Calculated properties

HgReCl6 (C2, #5) was studied in DFT-HSE06, where its computed direct gap Eg^dir equals 2.58 eV.
Within DFT-HSE06, Ruddlesden–Popper Sr3V2O7 is found to have a magnetization M of 0.00 μ_B/atom.
Ca2Y2O5 (Pnma, #62) was studied in DFT-r2SCAN, where its volumetric mass density equals 4.41 g cm⁻³, its decomposition energy (negative if stable) equals 66 meV/atom and its E_coh per atom equals 6.47 eV per atom.
marcasite chromium diantimonide was studied in r2SCAN+rVV10, where its volume equals 23.1 A^3/atom. In experiments on it, the volume is 22.59 Å³/atom (diffraction).
Within r2SCAN+U, SrGe2VO6 (C2/c, #15) is found to have a B0 of 108 GPa.
Within DFT-r2SCAN, La3Rh2Pt (P63/mmc) is found to have a magnetization M of 0.00 μ_B/atom.
Within DFT-r2SCAN, CaZrO2 (P63/mmc) is found to have a volume of 12.6 A^3/atom.
Within DFT-r2SCAN, Au2Al3Si5 (P2/c, #13) is found to have a volume of 19.4 A^3/atom.
Within DFT-r2SCAN, Co6RhPt (P-6m2) is found to have a volume of 11.8 A^3/atom.
Fe2PdPt (P4/mmm) was studied in DFT-r2SCAN, where its B0 equals 197 GPa.
Within r2SCAN+rVV10, Ni2TeS2 (Pmma, #51) is found to have a volumetric mass density of 5.90 g cm⁻³, a decomposition energy (negative if stable) of 51 meV/atom, an E_coh per atom of 4.07 eV per atom and an electronic DOS g(EF) of 0.52 per eV per atom.
Within DFT-r2SCAN, Mn5FeIr3(010) (Cmcm, #63) is found to have a specific surface energy of 2.25 J/m^2.
Within DFT-r2SCAN, TiMo2Si (P4_2/mmc, #131) is found to have a volumetric mass density of 7.58 g cm⁻³, a decomposition energy (negative if stable) of 40 meV/atom, an E_coh per atom of 5.61 eV per atom and an electronic DOS g(EF) of 0.53 per eV per atom.
Within DFT-r2SCAN, post-aragonite calcium carbonate(102) (remark: perhaps lowered by a distortion) is found to have a specific surface energy of 0.29 J/m^2. In experiments on CaCO3 (R-3c), the surface energy is 0.23 J/m² (single crystal, 298 K).
Within DFT-HSE06, K2MnCl6 (potassium hexachloromanganate(IV)) (Fm-3m, #225) is found to have a computed band gap Eg of 2.18 eV.
PtAu2O5 (P-1, #2) was studied in DFT-r2SCAN, where its heat of formation equals -0.20 eV per atom.